How well do first-principles methods describe C40 CrSi2 (P6222)?

Debye temperature: calculated: PBE 802.6 K; MACE-MPA-0 (machine-learned potential) 757.9 K; PBEsol 825.1 K; PW91 793 K; PET-OMAD-S (machine-learned potential) 763.2 K; r²SCAN 847.4 K | experiment: 793 K (single crystal, from elastic constants, from the single-crystal elastic constants of Nakamura)
Grüneisen parameter at 300 K: calculated: PET-OMAD-S (machine-learned potential) 1.621; PBEsol 1.646; r²SCAN 1.65 | experiment: 2 (295 K, approximate)
Electron mass: calculated: PBE 0.837 m_e; r²SCAN 1 m_e | experiment: 20.2 m_e (C40, density-of-states); 7 m_e (C40, density-of-states, approximate)
Band gap: calculated: LAK 0.74 eV; GW (G0W0@PBE) 0.47 eV; r2SCAN0 2.31 eV; LDA 0.31 eV; PBE0 2.07 eV; r²SCAN 0.57 eV; GW (G0W0@r2SCAN) 0.53 eV; GW (G0W0@HSE06) 0.78 eV; SCAN+rVV10 0.64 eV; PBE 0.35 eV; PBEsol 0.34 eV; revPBE+D3 0.39 eV; DD-RSH-CAM 1.34 eV; MGGAC 0.66 eV | experiment: 0.35 eV (C40, single crystal); 0.3 eV (300 K); 0.4 eV (hexagonal C40, quoted from earlier experiments)
Formation energy: calculated: LDA -0.458 eV/atom; HSE06 -0.059 eV/atom; r²SCAN -0.246 eV/atom; rVV10 -0.216 eV/atom; MACE-MPA-0 (machine-learned potential) -0.316 eV/atom; r2SCAN+rVV10 -0.28 eV/atom; HSEsol -0.186 eV/atom; optB88-vdW -0.188 eV/atom; vdW-DF3-opt2 -0.337 eV/atom; PBE -0.355 eV/atom; optB86b-vdW -0.331 eV/atom; PBEsol -0.468 eV/atom; PET-OMat (a learned potential that was trained on PBE), at its own relaxed structure and not DFT's -0.336 eV/atom; RPA@r2SCAN -0.268 eV/atom | experiment: -24 kcal/mol, or -0.347 eV/atom (formation enthalpy, C40); -23.1 kcal/mol, or -0.334 eV/atom (formation enthalpy, 298 K); -100.5 kJ/mol, or -0.3472 eV/atom (formation enthalpy, hexagonal, 298 K); -100.4 kJ/mol, or -0.3469 eV/atom (formation enthalpy, C40, 298 K)
C33: calculated: PW91 401.5 GPa; PET-OMAD-S (machine-learned potential) 383.9 GPa; r²SCAN 455 GPa; PBE 407.1 GPa; PBEsol 439.1 GPa; MACE-MPA-0 (machine-learned potential) 424.8 GPa | experiment: 385.2 GPa (single crystal)